Crystal  Space group  Case  Method  Average volume per atom [Å³/atom]  experimental value
Ga2SeS  R3m  -  r2SCAN+D3(BJ)  23.1  -
AlCu2InSe4  P-3m1  uniaxial strain ∥ [11-20]: +2.25%  DFT (PBE)  25.2  -
MoO4Sn  Pmn2_1  -  DFT (PBEsol)  11.8  -
GeSi5  P3m1  at p = 1 GPa  Tersoff (force field)  20.2  -
ordered Ga0.5Al0.5N  P2/m  -  DFT (PBEsol)  8.9  -
InGa2AlAs4  P-4m2  -3.6% uniaxial strain along [100]  PBE+D3(BJ)  24.0  -
Au4OS  P-43m  -  MACE-MPA-0 (machine-learned potential)  20.9  -
chalcopyrite copper gallium diselenide  -  -  DFT (PBEsol)  21.5  volume = 21.76 Å³/atom (293 K, diffraction)